Computed values

Formula  Symmetry  Method  Bulk modulus B0 [GPa]  expt.
RuAgZn2  Fm-3m  hybrid DFT (HSE06)  149  -
triclinic RbMgAsBr5Cl  P1  PET-OMat-S (machine-learned potential)  14  -
ilmenite-type SnTiO3  R-3  DFT (PBEsol)  38  bulk modulus = 23 GPa (synchrotron powder diffraction in a diamond anvil cell to 19 GPa)
tetragonal Hf8CuRuRh2  I4/mmm  PET-MAD-S 1.6 (machine-learned potential)  130  -
tetragonal TaV2Mo5  I4/mmm  DFT (PBEsol)  252  -
ZrMoN  P31m  DFT (PBEsol)  250  -
CaAuZn2Ge  I4mm  hybrid DFT (HSE06)  72  -
rhombohedral CsCd2BO3Cl2  R32  DFT (PBEsol)  24  -
Ba2AuO2Cl  R-3m  DFT (PBEsol)  47  -
orthorhombic CaYIr2Ga  Imm2  DFT (PBEsol)  118  -
monoclinic MgBeCd4Se2Te4  C2  DFT (r2SCAN)  46  -
RbCdYBr6  P312  PET-OMAD-S (machine-learned potential)  11  -
orthorhombic ScAgGaSn  Pmmm  DFT (PBEsol)  87  -
HfZn7  Fm-3m  DFT (PBEsol)  93  -
orthorhombic Cu2In4SbPTe4  C222  PET-MAD-S 1.6 (machine-learned potential)  49  -
tetragonal Li4HfS4  I-42m  DFT (PBEsol)  27  -